[GW (G0W0@r2SCAN)] melilite-type Sr2ZnGe2O7: computed band gap = 6.1 eV [experiment: band gap 4.31 eV (powder, 295 K, diffuse reflectance)]
[HSE06] RbYbHfF7 (space group Cmcm): computed band gap = 2.0 eV
[HSE06] MgTiSiO5 (space group P1): computed band gap = 4.6 eV
[HSE06] CsRb2LaF6 (space group C2/m): computed band gap = 7.6 eV
[HSE06] Cs2EuNb6Br18 (space group R-3): computed band gap = 1.3 eV
[HSE06] Ba4Mg3H14 (space group P-62m): computed band gap = 3.6 eV
[HSE06] K2CaCl4 (space group Pbam): computed band gap = 6.6 eV
[HSE06] NiSnTeO6 (space group P-31c): computed band gap = 3.5 eV
[HSE06] Ba4Zn3F14 (space group P-62m): computed band gap = 7.4 eV
[HSE06] TlBeCrTe3 (space group P2_1/m): computed band gap = 0.9 eV
[HSE06] Ba3SiO5 (space group P-43m): computed band gap = 4.4 eV
[HSE06] MnTaSe4 (space group P2/m): computed band gap = 0.0 eV